Computed values

| Compound | Space group | System | Functional | Result | experiment |
|---|---|---|---|---|---|
| TaPd2 | I4/mmm | - | r²SCAN+SOC | cell volume per atom 15.8 Å^3/atom | TaPd2 (Immm): volume 15.36 Å³/atom (diffraction) |
| Ru3CuAl6 | Amm2 | neutral aluminum vacancy (site 2 of 6), supercell size: 30 atoms, reference: pure elements | PBEsol | defect formation energy 1.66 eV | - |
| HfZr3Nb | - | thin (010)-oriented layer, about 14 Å thick, orientation given in the ordered crystal's axes, with tantalum in place of the outermost zirconium | HSE06 | theoretical bandgap energy 0.00 eV | - |
| InAlSe2 | P-1 | (010) surface, 15.1 Å film | LDA | E_vac − E_VBM 5.17 eV | - |